Simulation summary

orthorhombic MgSiN2 (space group Pna21) / PBE / volume per atom: 10.8 Å^3/atom
chalcopyrite MgSiAs2, (110) surface, thickness t = 12.6 Å / WC / VBM depth below vacuum: 5.17 eV
GaAl2As3, (010) film, about 12 Å thick ({110} on the underlying cubic axes), with P for the outermost As / MS2 / EA: 4.15 eV
Ti2HfN3 (space group P-3m1), C on the N site (next to 6 Ti), 1 out of 12 / PBEsol / length of lattice vector a: 3.068 Å / unit cell dimension c: 7.430 Å / ⟨d⟩ from the doped site to its 6 NNs: 2.103 Å / relative change in mean atomic volume: 0.645 %
Cr2Nb2CN (space group P4mm), (110) surface, thickness t = 8.6 Å / PBE (remark: doubtful) / average DOS within approximately ±0.2 eV of the Fermi level: 0.604 states/eV per atom
WNbSe2S2 (space group P3m1), neutral vacancy on the Nb sublattice, 24 atoms/cell / PBE / average DOS within approximately ±0.4 eV of the Fermi level: 0.256 states/eV per atom
rock-salt PbTe, (001) surface, thickness t = 9.7 Å / PBEsol / mean distance to the closest neighbouring atom: 3.128 Å / slab thickness between the outermost nuclei: 6.362 Å / closest atom–atom distance: 3.075 Å
Mg2HgSeTe2 (space group I-4m2), neutral Hg-on-Mg antisite, under +2.4% of biaxial strain in the (001) plane (on the ordered crystal's own axes), 30-atom cell, from the pure elements / PBEsol / ΔEf: 1.69 eV
CoRuV2Ge2 (space group Pmn2_1), (100) surface, thickness t = 5.7 Å / PBEsol / work function: 4.56 eV
zincospiroffite (Zn2Te3O8), (001) surface, thickness t = 11.5 Å / PBE / computed band gap Eg: 3.26 eV; vs experimental value: bulk Zn2Te3O8 (C2/c): band gap = 3.75 eV (single crystal, optical absorption)
nevskite (BiSe) (space group P-3m1), neutral Se vacancy (site 3 of 3), 36-atom cell, Bi-rich / optB88-vdW (remark: doubtful: it includes the strain energy of another functional's geometry) / ΔEf: 0.89 eV
Ga2AlIn3N6 (space group Cm) / GFN1-xTB (tight binding) / Voigt–Reuss–Hill shear modulus: 36.94 GPa / Hill-averaged Young's modulus: 96.97 GPa / highest zone-center phonon frequency of the computed cell: 477.9 1/cm
zinc-blende AlP (space group F-43m), (110) surface, 17.4 Å film / PBE0@PBE / computed band gap Eg: 2.47 eV; vs experimental value: bulk AlP (F-43m): band gap = 2.45 eV (300 K, indirect)
SnSi5 (space group Fmm2), Ge substituting for Si (site 6 of 7), 1 in 30 / HSE06 / computed maximum gap around the Fermi energy: 0.716 eV
4H-Ge, (0001) surface, d_slab = 13.1 Å, hydrogen termination / r2SCAN (remark: doubtful: it includes the strain energy of another functional's geometry) / E_surf with the bulk solid and H2 molecules as reference states: 0.292 J/m²
NiTiSi2 (space group Pmmn) / PW91 / average DOS within approximately ±0.2 eV of the Fermi level: 0.342 states/eV per atom